Simulation summary

Formula & Space group & Functional & Calculated bandgap [eV] & measured \\
\hline
tetragonal PbScRb & P4/nmm, #129 & r2SCAN & 0.78 & - \\
6R-PbI$_2$ & R$\bar{3}$m, #166 & HSE06 & 2.94 & PbI2 (P-3m1): band gap 2.32 eV (298 K, direct) \\
orthorhombic GaO & Imm2, #44 & evGW0 & 3.90 & - \\
CuPt-ordered Ga2AsP & R3m & HSE06 & 1.86 & Ga2AsP (alloy, F-43m): band gap 2.0 eV (300 K) \\
monoclinic TaLaSr$_2$O$_6$ & P2$_1$/c, #14 & DD-r2SCANH with spin-orbit coupling & 6.32 & - \\
rhombohedral Cd$_2$Ca$_2$P$_2$Te & R$\bar{3}$m, #166 & G0W0 with spin-orbit coupling & 1.84 & - \\
BiSiTe3 & R-3 & r2SCAN+D4 & 1.09 & band gap 0.25 eV (infrared absorption edge) \\
monoclinic BiBr$_3$ & P2$_1$/c, #14 & HSE06 & 3.38 & - \\
lacroixite (NaAl(PO$_4$)F) & - & r2SCAN & 6.60 & - \\
monoclinic NpInNa$_2$O$_6$ & P2$_1$/c, #14 & r2SCAN & 1.10 & - \\
orthorhombic TaCu$_2$RbS$_4$ & Pma2, #28 & HSE06 & 3.09 & - \\
defect chalcopyrite In$_2$HgSe$_4$ & - & DD-RSH-CAM with spin-orbit coupling & 1.66 & band gap 1.45 eV \\
tetragonal ThBiLu$_2$O$_4$ & P4/mmm, #123 & r2SCAN+rVV10 & 0.00 & - \\
tetragonal Sn$_4$O$_9$P$_2$ & I$\bar{4}$, #82 & HSE06 & 3.40 & - \\
trigonal PbInSrH & P3m1, #156 & HSE06 & 0.30 & - \\
SrSiF6 & R-3m & r2SCAN & 8.69 & - \\
rhombohedral GaZr$_2$P$_3$O$_{12}$ & R$\bar{3}$c, #167 & G0W0 with spin-orbit coupling & 7.26 & - \\
tetragonal Al$_3$Li$_5$Si$_2$P$_2$ & P$\bar{4}$m2, #115 & DD-r2SCANH & 1.14 & - \\
tetragonal PaBiO$_4$ & I4$_1$/amd, #141 & r2SCAN & 2.44 & - \\
tetragonal LaOCl & P4/nmm, #129 & HSE06 & 5.62 & - \\
orthorhombic SnCuKSe$_3$ & P222$_1$, #17 & HSE06 & 1.25 & SnCuKSe3 (C2/c): band gap 1.04 eV \\
hexagonal Al$_2$SrP$_2$ & P6$_3$/mmc, #194 & r2SCAN & 0.40 & - \\
tetragonal PoCl$_4$ & I4$_1$/amd, #141 & r2SCAN & 1.77 & - \\
rhombohedral ThSrN$_2$ & R$\bar{3}$m, #166 & HSE06 with spin-orbit coupling & 1.53 & - \\
orthorhombic ZrSrO$_3$ & Pnma, #62 & GW (G0W0 from r2SCAN) & 5.90 & - \\
MgAgAs-type PtTiGe & - & GW (G0W0 from r2SCAN) & 1.20 & - \\
α-MoHg$_2$O$_4$ & - & an optimally tuned hybrid with spin-orbit coupling & 3.04 & - \\
Na5AgSb2S6 & Pm & DD-r2SCANH with spin-orbit coupling & 3.71 & - \\
rhombohedral MoTiK$_2$O$_6$ & R3m, #160 & HSE06 & 3.22 & - \\
trigonal Cu$_2$Li$_5$Ge$_2$ & P$\bar{3}$m1, #164 & r2SCAN & 0.00 & - \\
SrBiO2Cl & Cmcm & HSE06 & 4.53 & band gap 3.5 eV (powder) \\
K2MgZrO4 & C2/m & HSE06 & 5.11 & - \\